r²SCAN+rVV10 gives V_{Pd}^{×} (site 2 of 2) in PdSSe [P21/c] (24-atom cell) a theoretical energy separation between the highest filled and lowest empty states of 0.000 eV.
SevenNet-l3i5 (machine-learned potential) gives AgIO4 [I-42m] a volume per atom of 17.8 Å³ per atom. In experiments on AgIO4 (I41/a), the volume is 14.51 Å³/atom (diffraction).
PBE+D3(BJ) gives the (100) facet of GeO4Si [Pmn21] (4.2 Å film) an E_vac − E_CBM of 7.03 eV.
DFT (LDA) gives the (010) facet of Fe3Mn [C2/m] (7.2 Å film) (remark: doubtful) a surface formation energy of 3.71 J m⁻².
DFT (PBEsol) predicts that S8Sn3Zr [R-3m] (remark: doubtful) has an orientationally averaged electronic relative permittivity εr,∞ of 8.832 and a long-wavelength refractive index n∞ averaged over polarisation directions of 2.972.
DFT (PBEsol) gives HfO4Zn2 [Fd-3m] an orientationally averaged electronic relative permittivity εr,∞ of 4.528, a long-wavelength refractive index n∞ averaged over polarisation directions of 2.128 and a birefringence (ne − no) of 0.000.
DFT (PBE) gives the (010) facet of AlAsTi [Fdd2] (6.7 Å film) a mean nearest-neighbor separation of 2.621 Å, a slab thickness between the outermost nuclei of 4.952 Å and a minimum interatomic distance of 2.537 Å.
DFT (PBE) predicts that NiRuAl2 [P4/mmm] has an electronic density of states near the Fermi level (within about 0.4 eV) of 0.284 states/eV per atom and a Γ-point frequency of the computational cell's topmost phonon branch of 394.3 cm^-1.
DFT (PBEsol) predicts that the (100) surface of HfZrO4 [P21] (15.1 Å film) has a mean nearest-neighbor separation of 2.043 Å, a slab thickness between the outermost nuclei of 14.27 Å and a minimum interatomic distance of 1.940 Å.
DFT (PBEsol) gives the (100) surface of LaPd2Ge2 [I4/mmm] (4.3 Å film) a mean nearest-neighbor separation of 2.550 Å, a slab thickness between the outermost nuclei of 2.635 Å and a minimum interatomic distance of 2.473 Å.
MACE-MPA-0 (machine-learned potential) predicts that As2Mo [I4/mmm] has a volume per atom of 16.0 Å³ per atom. Measurements on As2Mo (C2) find a volume of 16.77 Å³/atom (diffraction).
DFT (LDA) predicts that MoS4Ta [Pm] (remark: doubtful) has an electronic density of states near the Fermi level (within about 0.4 eV) of 0.421 states/eV per atom.
hybrid DFT (HSE06) gives GeO4Sn [Cmmm] a theoretical max. energy gap near EF of 2.393 eV and a theoretical energy separation between the highest filled and lowest empty states of 2.393 eV.
DFT (LDA) predicts that the (11-20) facet of ilmenite-type GeMgO3 (9.9 Å film) has a theoretical band gap of 2.49 eV. Measurements on bulk GeMgO3 (Pbca) find an optical gap of 5.68 eV (polycrystal, 295 K, diffuse reflectance).
DFT (r2SCAN) predicts that H_{i}^{×} in CN3Nb2W2 [Pm] (24-atom cell) has an electronic density of states near the Fermi level (within about 0.4 eV) of 0.272 states/eV per atom.
DFT (PBEsol) gives V_{Mn}^{×} in Be2CoMn [Fm-3m] (32-atom cell, from the pure elements) an energy of formation of 1.45 eV.